First-principles data

| Formula | Space group | Method | Result | experimental value |
|---|---|---|---|---|
| rock-salt ZrN | No. 225 | DFT-HSE06 | mean atomic volume 11.9 Å^3/atom | volume 11.99 Å³/atom (diffraction) |
| RbAgSe | No. 129 | DFT-HSE06 | computed direct band gap 1.46 eV | - |